ScAuGe in P63mc by r2SCAN => shear modulus μ 51 GPa, modulus of elasticity 132 GPa
Ga27As26Te in F-43m by r2SCAN => shear modulus μ 36 GPa, modulus of elasticity 91 GPa
tetragonal Li1 Sn3 in No. 139 by r2SCAN+rVV10 => shear modulus μ 9 GPa, modulus of elasticity 26 GPa
Heusler ScAu2In by PBEsol => shear modulus μ 27 GPa, modulus of elasticity 75 GPa
tetragonal Ca15 Co1 S16 in No. 139 by r2SCAN => shear modulus μ 43 GPa, modulus of elasticity 105 GPa
cubic Cu26 Rh1 in No. 225 by r2SCAN => shear modulus μ 53 GPa, modulus of elasticity 143 GPa
YCu26 in Fm-3m by PBEsol => shear modulus μ 50 GPa, modulus of elasticity 136 GPa
cubic Cu26 Pb1 in No. 225 by PBEsol => shear modulus μ 43 GPa, modulus of elasticity 118 GPa
ZrAu2Zn in Fm-3m by r2SCAN+rVV10 => shear modulus μ 22 GPa, modulus of elasticity 63 GPa
cubic As26 Bi1 Ga27 in No. 216 by r2SCAN => shear modulus μ 46 GPa, modulus of elasticity 114 GPa
cubic Fe1 Si31 in No. 217 by r2SCAN => shear modulus μ 64 GPa, modulus of elasticity 157 GPa
AlB2-type TaB2 in P6/mmm by LDA => shear modulus μ 221 GPa, modulus of elasticity 544 GPa [observed: shear modulus 228 GPa (powder), Young's modulus 478 GPa (ceramic, 298 K, extrapolated to zero porosity)]
rhombohedral Ba2 Br1 Cu1 O2 in No. 166 by r2SCAN+rVV10 => shear modulus μ 15 GPa, modulus of elasticity 41 GPa